First-principles data

1. lithium chromium oxide (LiCrO₂) (Fd3̄m): r²SCAN+U volume 8.7 Å³/atom; vs expt.: LiCrO2 (R-3m): volume = 8.76 Å³/atom (diffraction)
2. PtNiS₂ (P2/m): r²SCAN+rVV10 volume 15.7 Å³/atom
3. MgSO₃·5H₂O (P1): r2SCAN volume 8.3 Å³/atom
4. YSr₂F₇ (P2₁/c): r2SCAN volume 14.4 Å³/atom
5. Fe₂SiO₃Se (I4/mmm): r²SCAN+rVV10 volume 15.8 Å³/atom
6. InNiPd₂ (Fm3̄m): PBEsol volume 14.7 Å³/atom
7. BiCu4O3 (P4/nbm): r²SCAN+rVV10 volume 12.8 Å³/atom
8. Al₃BiTe₃ (Cm): r²SCAN+rVV10 volume 31.4 Å³/atom
9. NiCs₃F₇ (P4/mbm): r²SCAN+U volume 19.3 Å³/atom; vs expt.: volume = 19.42 Å³/atom (diffraction)
10. Zn₂OSe (P3): r²SCAN+rVV10 volume 16.6 Å³/atom
11. ZnRhYSi (Cmcm): r2SCAN volume 17.8 Å³/atom
12. SnSb₂Se₃S (P2₁/m): r²SCAN+rVV10 volume 27.1 Å³/atom
13. triplite-type lithium iron fluorosulfate: r²SCAN+U volume 11.1 Å³/atom
14. Ti4Co6Rh2In3Ge (R-3m): r2SCAN volume 14.1 Å³/atom
15. LiLa3HfTiO9 (P3c1): r2SCAN volume 12.9 Å³/atom
16. ZnCo (P4/mmm): r2SCAN volume 12.1 Å³/atom
17. Zr₅B₃ (Cmcm): r2SCAN volume 16.0 Å³/atom
18. VSc₂N₃ (C2/m): r2SCAN volume 10.4 Å³/atom
19. MnFeO₃H (C2/c): r²SCAN+U+rVV10 volume 9.9 Å³/atom
20. InPd₂Mg₂Sb₃ (P6₃mc): r²SCAN+rVV10 volume 22.7 Å³/atom
21. NiTmP (P6₃/mmc): r2SCAN volume 16.1 Å³/atom
22. BiCa₂SrN (P4/mmm): r2SCAN volume 25.1 Å³/atom
23. Ti₃YO₆ (Ia3̄): r²SCAN+U volume 11.9 Å³/atom
24. ZrScMnS₄ (Imma): r2SCAN volume 21.2 Å³/atom